DFT-PBE predicts that K2O3Pb2 (I2_13) (spin polarisation off) has a volume of 23 Å³ per atom. When K2O3Pb2 (I213) is measured, the volume is 21.31 Å³/atom (diffraction).
DFT-PBE predicts that OSTh (P4/nmm) has a formation energy per atom of -3.0 eV atom⁻¹.
DFT-PBE predicts that CaF6GeSn (Cc) has a net magnetization of 0.0 Bohr magnetons per atom.
r²SCAN+rVV10 gives CsTl2I5 (R3) a volume of 48 Å³ per atom.
DFT-r2SCAN predicts that the (011) surface of B19 AuCd (Pmma) has a work function φ of 4.4 eV.
DFT-PBE predicts that Mo2NiO7 (P2_1) has a net magnetization of 0.0 Bohr magnetons per atom.
r²SCAN+rVV10 gives Mn4P2Se (I-4m2) a theoretical bandgap energy of 0.2 eV.
DFT-r2SCAN gives Ca2Mn2O5 (Pbam) a theoretical smallest direct gap of 1.87 eV.
DFT-HSE06 predicts that AlAs4LiMn4 (I-42m) has a theoretical smallest direct gap of 1.46 eV.
DFT-r2SCAN predicts that As6Ba5La3 (P1) (spin polarisation off) has a D_calc of 5.63 g/cc, a crystal binding energy relative to isolated atoms of 4.27 eV atom⁻¹ and an electronic DOS g(EF) of 0.58 per eV per atom.
r²SCAN+U gives Ca3Co2O6 (C2/c) a formation energy per atom of -2.4 eV atom⁻¹.
DFT-r2SCAN gives Ca2N6SrTi3 (C2/m) a theoretical bandgap energy of 0.2 eV.